{"formula": "PdNi2Au2In", "sg": "P3m1", "xc": "DFT (PBEsol)", "volume [Å³/atom]": 15}
{"formula": "Zr8C4O", "sg": "P-4m2", "case": "+1.5% biaxial strain in the (001) plane", "xc": "DFT (PBEsol)", "volume [Å³/atom]": 16}
{"formula": "hexagonal Al3 Cu1 Ni1 Pd1 Zr3", "sg": "P-6, #174", "case": "(11-20) plane strained biaxially by +1.5%", "xc": "r²SCAN+rVV10", "volume [Å³/atom]": 17}
{"formula": "monoclinic Ba1 Ge1 S4 Sr1", "sg": "P21/m, #11", "case": "-0.8% strain applied along the [100] axis", "xc": "DFT (PBEsol)", "volume [Å³/atom]": 26}
{"formula": "triclinic C3H5N9", "sg": "P-1, #2", "case": "(001) plane strained biaxially by +2%", "xc": "r²SCAN+D3(BJ)", "volume [Å³/atom]": 10, "lab value": "unstrained C3H5N9 (P-1): volume = 9.92 Å³/atom (150 K, diffraction)"}
{"formula": "tetragonal H8 Sn1", "sg": "I-4m2, #119", "case": "under 1 GPa", "xc": "rev-vdW-DF2", "remark": "doubtful: two programs disagree under rev-vdW-DF2", "volume [Å³/atom]": 12}
{"formula": "tetragonal ordered AlAs0.8Sb0.2", "sg": "I-4, #82", "xc": "PET-OMAD-S (machine-learned potential)", "volume [Å³/atom]": 24}
{"formula": "monoclinic C3 La2 Mo2", "sg": "C2/m, #12", "xc": "DFT (PBEsol)", "volume [Å³/atom]": 16}
{"formula": "tetragonal Ag1 Pd1 Ti8 Zn2", "sg": "I4/mmm, #139", "case": "+1% strain applied along the [001] axis", "xc": "PET-MAD-S 1.6 (machine-learned potential)", "remark": "doubtful: it relaxed to a cell whose proportions differ from the given one's by over 8%", "volume [Å³/atom]": 16}
{"formula": "hexagonal C2 Sn1 Ta4 Zn1", "sg": "P-6m2, #187", "xc": "PET-OMAD-S (machine-learned potential)", "volume [Å³/atom]": 15}
{"formula": "tetragonal Pb1 S5 Sr4", "sg": "I4/mmm, #139", "xc": "SevenNet-l3i5 (machine-learned potential)", "volume [Å³/atom]": 28}
{"formula": "orthorhombic Cu2 Se2 Si1 Te2 Zn1", "sg": "Fmm2, #42", "case": "under 8 GPa", "xc": "DFT (PBEsol)", "volume [Å³/atom]": 21}
{"formula": "C22H18B2", "sg": "P21/c", "case": "at 8 GPa", "xc": "r²SCAN+D4", "volume [Å³/atom]": 7, "lab value": "C22H18B2 (P21/c) at ambient pressure: volume = 9.31 Å³/atom (108 K, diffraction)"}
{"formula": "Ca2WSeO8", "sg": "P2/c", "case": "+0.75% uniaxial strain along [100]", "xc": "hybrid DFT (HSE06)", "volume [Å³/atom]": 13}
{"formula": "monoclinic Ca4 Ni4 Pb1", "sg": "C2/m, #12", "xc": "HISS", "volume [Å³/atom]": 22}
{"formula": "Mo4AuGeC2", "sg": "P-6m2", "xc": "rev-vdW-DF2", "volume [Å³/atom]": 14}
{"formula": "hexagonal Cu1 Ni1 Si1 Sr1", "sg": "P63mc, #186", "case": "+0.8% strain applied along the [11-20] axis", "xc": "MACE-MPA-0 (machine-learned potential)", "volume [Å³/atom]": 20}
{"formula": "rhombohedral Cr1 Mn3 Re2", "sg": "R-3m, #166", "xc": "HSE12s", "volume [Å³/atom]": 12}
{"formula": "orthorhombic Co1 Fe5 Ni6", "sg": "Cmmm, #65", "xc": "EAM (force field)", "volume [Å³/atom]": 11}
{"formula": "monoclinic S2 Se2 Sn2 Te2 Ti1", "sg": "C2/m, #12", "xc": "rev-vdW-DF2", "volume [Å³/atom]": 26}
{"formula": "MgPbSSe", "sg": "P-6m2", "case": "-0.8% biaxial strain in the (0001) plane", "xc": "PET-MAD-S 1.6+D3(BJ) (machine-learned potential)", "volume [Å³/atom]": 23}
{"formula": "monoclinic Mo1 Ni2 Ru2 Si6 Ta1", "sg": "Cm, #8", "case": "+3% strain applied along the [001] axis", "xc": "BEEF-vdW", "volume [Å³/atom]": 15}
{"formula": "tetragonal Au1 Bi2 Cu1 Sr4", "sg": "P4/mmm, #123", "xc": "MN15", "volume [Å³/atom]": 32}
{"formula": "monoclinic Ag1 Cu6 Ni1", "sg": "P2/m, #10", "case": "under 7.5 GPa", "xc": "SevenNet-0 (machine-learned potential)", "volume [Å³/atom]": 12}
{"formula": "tetragonal Fe2 Na2 O1 Se2", "sg": "I4/mmm, #139", "case": "parallel spin configuration", "xc": "BLYP", "volume [Å³/atom]": 19}
{"formula": "rhombohedral In1 Mn2 O6 Ta1", "sg": "R3, #146", "xc": "HISS", "volume [Å³/atom]": 12}
{"formula": "MoPt4", "sg": "I4/mmm", "xc": "DFT (PBEsol)", "volume [Å³/atom]": 15}
{"formula": "TiIrGe", "sg": "Pnma", "xc": "TM", "volume [Å³/atom]": 15}
{"formula": "trigonal Pt2 Re2 Se5 Te3", "sg": "P3m1, #156", "xc": "rVV10", "volume [Å³/atom]": 24}
{"formula": "tetragonal ordered Fe3Sn0.5Ge0.5", "sg": "P4/mmm, #123", "xc": "DFT (r2SCAN)", "volume [Å³/atom]": 13}
{"formula": "triclinic C12H14Cl2N2O8", "sg": "P-1, #2", "case": "under 4.5 GPa", "xc": "rVV10", "volume [Å³/atom]": 8, "lab value": "C12H14Cl2N2O8 (P-1) at ambient pressure: volume = 10.17 Å³/atom (120 K, diffraction)"}
{"formula": "monoclinic Ag5 Cl1 Se2", "sg": "C2/m, #12", "xc": "DFT (r2SCAN)", "volume [Å³/atom]": 22}